compound  space group  system  measured  theory  remark  result
AsCdP  No. 5  at p = 1 GPa  -  DFT (r2SCAN)  -  lattice constant a 7.379 angstrom; lattice parameter b 5.649 angstrom; c-axis lattice parameter 6.351 angstrom; ρ 5.737 g/cm^3; average distance from each atom to its closest neighbor 2.490 angstrom; d_min(Cd–first shell) 2.838 angstrom
Cu2Ni  Cmcm  -  -  MACE-MPA-0 (machine-learned potential)  -  shear modulus (VRH average) 59.57 GPa; Young's modulus (Voigt–Reuss–Hill average) 157.8 GPa; polycrystalline Poisson's ratio ν (Hill average) 0.325; longitudinal sound speed in the polycrystalline material 5.085 km s⁻¹; vt (polycrystal) 2.591 km s⁻¹; θD from the mean sound velocity 382.0 K
O8V3W  No. 65  -  -  DFT (r2SCAN)  -  formation energy per atom -2.60 eV/atom
Mn8N  No. 225  -  -  DFT (PBEsol)  doubtful  single-crystal elastic constant C44 183.4 GPa; highest spin moment of any atom 2.060 μ_B; polycrystalline Poisson's ratio ν (Hill average) 0.257; longitudinal sound speed in the polycrystalline material 7.069 km s⁻¹; vt (polycrystal) 4.043 km s⁻¹; θD from the mean sound velocity 619.0 K
BiSbTe3  No. 12  -  -  mBEEF  -  calculated Eg^dir 0.342 eV
Ti2W  No. 2  -  -  PET-MAD-S 1.6 (machine-learned potential)  -  formation energy per atom 0.00 eV/atom
Hg2PbSe4Zn  No. 160  -  -  PBEsol0  -  calculated Eg^dir 1.427 eV
O8Pb2Sn3  No. 12  -  -  SevenNet-l3i5 (machine-learned potential)  -  formation energy per atom -1.49 eV/atom
Fe3Ir  No. 194  ε_biax = +3% in the (0001) plane, all other strains zero  -  DFT (PBEsol)  -  DOS within ~0.2 eV of EF 1.324 states/eV per atom; ΔE vs. the undeformed cell 45.06 meV per atom; mean biaxial stress (tension positive) 20.50 GPa
HfPt2Al  Fm-3m  -  -  DFT (r2SCAN)  -  ρ 14.95 g/cm^3; average distance from each atom to its closest neighbor 2.780 angstrom; lattice constant a 6.420 angstrom; avg. NN distance at the Hf site (8 neighbors) 2.780 angstrom
Fe2Ir4GaAl  P4/mmm  -  -  MACE-MPA-0 (machine-learned potential)  -  V/N 14.0 A^3/atom
BaPuO3  Pm-3m  -  -  hybrid DFT (HSE06)  -  highest spin moment of any atom 3.555 μ_B
C21H12OS2  No. 13  -  a = 16.974, b = 6.496, c = 7.115 Å (single crystal, 293 K, single-crystal X-ray diffraction, on the paper's own axes)  r²SCAN+D3(BJ)  doubtful: two programs disagree under rVV10  c-axis lattice parameter 6.888 angstrom
F11O5Sb7  No. 5  at p = 5 GPa  -  GW (G0W0@HSE06)  -  calculated bandgap energy 5.78 eV
AgS2Sb  No. 62  -  AgS2Sb (miargyrite, monoclinic, Cc): band gap = 1.72 eV (powder, diffuse reflectance spectroscopy)  HSE06+D3  -  calculated Eg^dir 2.079 eV; optical transition energy (median) 4.827 eV
cubic Nb3Sn  -  -1% (110) biaxial strain  -  optB86b-vdW  doubtful: the cells may differ in a second way, such as a distortion that only some of them made, so their differences needn't come from the stated change  DOS within ~0.2 eV of EF 1.347 states/eV per atom
Cs2PbTe2  No. 72  +1.2% (001) biaxial strain  -  hybrid DFT (HSE06)  -  lattice constant a 8.562 angstrom; lattice parameter b 15.81 angstrom; c-axis lattice parameter 7.801 angstrom; ρ 4.580 g/cm^3; average distance from each atom to its closest neighbor 3.463 angstrom; d_min(Te–first shell) 3.159 angstrom
Ag2Co5Ir  No. 38  -  -  optPBE-vdW  -  DOS within ~0.2 eV of EF 1.178 states/eV per atom; spin polarisation near the Fermi level -66.85 %; highest spin moment of any atom 1.791 μ_B
PtAgSn6  R-3  -  -  PET-OMat-S (machine-learned potential)  without LO-TO splitting  maximum zone-center phonon frequency (no LO-TO splitting) 156 cm^-1
rhodochrosite (CMnO3)  -  +2% [0001] uniaxial strain, lateral dimensions fixed  -  mBJ  -  net magnetic moment μ 0.00 μB per atom
Al2Cu3Ti5  No. 156  -  -  DFT (r2SCAN)  -  lattice constant a 2.844 angstrom; c-axis lattice parameter 21.76 angstrom; ρ 5.273 g/cm^3; average distance from each atom to its closest neighbor 2.668 angstrom
B4CCl6O  No. 160  +4.5% shear, axes [11-20] and [0001]  -  r²SCAN+D3(BJ)  doubtful: two programs disagree under rVV10  electron effective mass m* 2.87 mₑ
Au2GeSe3  Cmc21  +1.5% biaxial strain in the (100) plane  -  HSE06+D3(BJ)  -  calculated Eg^dir 1.903 eV
MoPdTaTi  No. 99  +1.5% shear, axes [100] and [001]  -  SCAN  -  calculated bandgap energy 0.00 eV